Computed values

* NiAuSn2 [P-3m1]: MACE-MPA-0 (machine-learned potential) volume 20 Å³/atom
* GeSi5 [P2/m]: GGA-PBEsol volume 21 Å³/atom
* Cs2SnGeBr3Cl3 [Pmmm]: GGA-PBEsol volume 33 Å³/atom
* rock-salt ErP: GGA-PBEsol (remark: not the ground state) volume 21 Å³/atom
* In$_{2}$NSb [R3m]: GGA-PBEsol volume 23 Å³/atom
* CuZr$_{2}$ [C2/m]: EAM (force field) volume 20 Å³/atom; vs experiment: CuZr2 (I4/mmm): volume = 19.33 Å³/atom (diffraction)
* Ag$_{2}$Cd [Immm]: SevenNet-l3i5 (machine-learned potential) volume 19 Å³/atom
* RuNiGeSi [P2$_{1}$]: GGA-PBE volume 13 Å³/atom
* B2 LaZn: PET-OMat-S (machine-learned potential) volume 27 Å³/atom; vs experiment: volume = 26.37 Å³/atom (diffraction)
* HgZnSSe [R3m]: Stillinger-Weber (force field) volume 24 Å³/atom
* YScN$_{2}$ [P4/mmm]: PET-OMat-S+D3(BJ) (machine-learned potential) volume 13 Å³/atom
* HfSnSiGeO$_{8}$ [I$\bar{4}$]: r²SCAN volume 10 Å³/atom